Formula, Symmetry, Theory, Result, measured
BaCuN, P4₂/mmc, r2SCAN, volume 19 Å³/atom, BaCuN (C2/c): volume = 20.67 Å³/atom (diffraction)
LaNi2Ga2, I4/mmm, r2SCAN, calculated band gap 0.0 eV, -
MgNbPd₆, P4/mmm, r2SCAN, elastic constant (C11) 236 GPa; elastic constant (C12) 148 GPa; elastic constant (C13) 136 GPa; elastic constant (C33) 222 GPa; elastic constant (C44) 100 GPa; elastic constant (C66) 102 GPa, -
V2NiRh5, I4/mmm, r2SCAN, quadrupole coupling size (Ni) 0.773 MHz; highest NQR line (Ni) 0.386 MHz, -